DFT results

CsICl₂ (cesium dichloroiodate) (R3̄m, rhombohedral) was studied in PBE+D3, where its volume equals 38 Å³ per atom. As measured, CsICl2 (R-3m) has a volume of 35.27 Å³/atom (diffraction). ScLaBiFeO6 (R3) was studied in CHGNet 0.3.0 (machine-learned potential), where its volume equals 13 Å³ per atom. BaSrZr₂O₆ (P4/mmm, tetragonal) was studied in PBE, where its volume equals 15 Å³ per atom. BN (boron nitride) (Fmm2, orthorhombic) ((010) biaxial strain, ε = -2.4%) was studied in LDA, where its volume equals 8 Å³ per atom. In experiments on unstrained BN (F-43m), the volume is 5.91 Å³/atom (diffraction). Within LDA, Sc₂GeSnO₇ (Cm, monoclinic) is found to have a volume of 13 Å³ per atom. Within PET-MAD-S 1.6+D3(BJ) (machine-learned potential), monoclinic zirconium(IV) oxide (P2₁/c, monoclinic) is found to have a volume of 12 Å³ per atom. In experiments on it, the volume is 11.88 Å³/atom (diffraction). CdZnTe2 (R3m) (-3.6% biaxial strain in the (0001) plane) was studied in bond-order (force field), where its volume equals 29 Å³ per atom. LiBeN (P2₁/c, monoclinic) was studied in PET-MAD-S 1.6 (machine-learned potential), where its volume equals 8 Å³ per atom. Experimentally, it has a volume of 8.58 Å³/atom (diffraction). NbTiCN (R3m, rhombohedral) was studied in PBEsol, where its volume equals 10 Å³ per atom. PbAl₂HfO₆ (P4/mmm, tetragonal) (P = 6 GPa) was studied in PBE, where its volume equals 10 Å³ per atom. NiAs-type molybdenum mononitride was studied in PBEsol, where its volume equals 10 Å³ per atom. When MoN (P63mc) is measured, the volume is 10.01 Å³/atom (diffraction). Ge₃Si₃N₈ (R3, rhombohedral) (ε_[0001] = +1%, uniaxial) was studied in PET-OMAD-S (machine-learned potential), where its volume equals 10 Å³ per atom. Within LDA, MgZn3S4 (Pm-3m) (at 5 GPa) is found to have a volume of 15 Å³ per atom. Within PBEsol, SnGe₃Si₁₂ (Cm, monoclinic) is found to have a volume of 21 Å³ per atom. Within SCAN, cubic calcium titanium trioxide is found to have a volume of 11 Å³ per atom. In experiments on CaTiO3 (Pnma), the volume is 11.18 Å³/atom (diffraction). WMoO₄ (P6̄m2, hexagonal) (ε_[11̄00] = -1%, uniaxial) was studied in LDA, where its volume equals 11 Å³ per atom. Within MACE-MPA-0+D3(BJ) (machine-learned potential), Y₂O₃ (yttrium sesquioxide) (P6/mmm, hexagonal) (initialized in the P321 phase) is found to have a volume of 19 Å³ per atom. Experiment gives Y2O3 (Ia-3) a volume of 15.07 Å³/atom (298 K, diffraction). h-MgO (P63/mmc) (at 4 GPa) was studied in r²SCAN, where its volume equals 11 Å³ per atom. Experimentally, MgO (Fm-3m) at ambient pressure has a volume of 9.35 Å³/atom (300 K, diffraction). Na₂Ni₂CS (P4mm, tetragonal) ((001) biaxial strain, ε = +2%) was studied in PBEsol, where its volume equals 17 Å³ per atom. Within r²SCAN, RbCdBr₃ (rubidium cadmium tribromide) (P6₃/mmc, hexagonal) is found to have a volume of 34 Å³ per atom. PdPt2NiSi4 (Pm) was studied in PBEsol, where its volume equals 14 Å³ per atom. Within PBE, Ti₂AlN MAX phase ((0001) biaxial strain, ε = -2.4%) is found to have a volume of 13 Å³ per atom. Within LDA, antifluorite Mg2Sn (Fm-3m) (at 6 GPa) is found to have a volume of 23 Å³ per atom. In the lab, Mg2Sn (Fm-3m) at ambient pressure shows a volume of 25.73 Å³/atom (diffraction). hcp copper (P6₃/mmc, hexagonal) (initial space group P3̄m1) was studied in PBE, where its volume equals 12 Å³ per atom. Experimentally, Cu (Fm-3m) has a volume of 11.50 Å³/atom (diffraction).